DFT results

compound & symmetry & functional & atomic volume [Å^3/atom] & measured \\
\hline
ZrFe$_{2}$O$_{3}$F$_{4}$ & Pmna, No. 53 & PBE & 19 & - \\
Hg$_{2}$B$_{2}$O$_{5}$ & C2/c, No. 15 & r2SCAN+rVV10 & 13 & - \\
SrCuScTe3 & Cmcm & r²SCAN & 28 & - \\
CrCsCl$_{3}$ & I4/mcm, No. 140 & r2SCAN+U & 27 & CrCsCl3 (P63mc): volume = 28.38 Å³/atom (diffraction) \\